Calculated properties

[MS2] Na2IrO3 [C2/m]: formation energy = -1.2 eV per atom
[MS2] C16 NiZr2: formation energy = -0.3 eV per atom [experiment: formation enthalpy = -112 kJ/mol (powder, calorimetry)]
[optB88-vdW] beta-Nb3Br8: lattice constant a = 7.123 Å, lattice constant c = 39.032 Å [experiment: a = 7.08, c = 38.975 Å (β)]
[PBE+D3] MnBaF4 [#36]: isotropic shear modulus = 20.9 GPa, isotropic Young's modulus = 55.5 GPa, isotropic Poisson's ratio = 0.329, elastic constant C11 = 126 GPa, elastic constant C12 = 38.5 GPa, elastic constant C13 = 56.1 GPa
[rVV10] GaCl3 [#12]: volume = 28 Å³ per atom [experiment: volume = 29.31 Å³/atom (diffraction)]
[GLLB-SC] pyrochlore Ti2Y2O7 [#227], using the r²SCAN-relaxed structure: calculated band gap = 5.1 eV
[LAK] ZnO: lattice constant a = 3.273 Å, lattice constant c = 5.279 Å [experiment: a = 3.249, c = 5.205 Å (hexagonal)]
[GGA-PBE] kesterite-type ZnCu2GeS4: volume = 19 Å³ per atom
[revPBE] Mn2BaAs2 [#139] (remark: in its own antiferromagnetic order): net magnetic moment = 0.0 μB per atom
[RPBE] K2O2 [#64]: lattice constant a = 6.988 Å, lattice constant b = 7.258 Å, lattice constant c = 6.706 Å [experiment: a = 6.736, b = 7.001, c = 6.479 Å (diffraction, on the paper's own axes)]
[RPBE] orthorhombic SnCd2O4: volume = 14 Å³ per atom [experiment: volume = 12.51 Å³/atom (diffraction)]
[HSE] chalcopyrite InAgS2: formation energy = -0.6 eV per atom